Computed values

- PbSb2O6-type MnSb$_2$O$_6$, bismuth atom occupying an antimony lattice site, doped with 16.7% bismuth: r2SCANh calculated largest gap near E$_F$ 1.452 eV, calculated energy gap between occupied and unoccupied states 1.452 eV, total spin magnetic moment of the cell 15 Bohr magnetons, largest atomic spin magnetic moment 4.503 Bohr magnetons; vs measured: MnSb2O6 (P321): band gap = 1.78 eV (nanostructure, photoacoustic spectroscopy)
- Cd4OF6 in P42/nmc, neutral Cd vacancy, 44-atom cell: RS-DDH (remark: doubtful) calculated largest gap near E$_F$ 2.574 eV